{"compound": "hexagonal ordered MoS1.5Se0.5", "space_group": "P-6m2", "system": "I_S (site 3 of 3), 1 of 18 replaced", "experiment": "MoS1.5Se0.5 (alloy, P63/mmc): optical gap = 1.79 eV (1 layer, photoluminescence)", "method": "LDA", "calculated max. energy gap near EF [eV]": 0.333, "calculated E_LUMO − E_HOMO [eV]": 0.000}
{"compound": "beta-beryllium oxide", "experiment": "BeO (wurtzite, P63mc): band gap = 10.6 eV", "method": "MS-PBEl", "calculated max. energy gap near EF [eV]": 7.891, "calculated E_LUMO − E_HOMO [eV]": 7.891}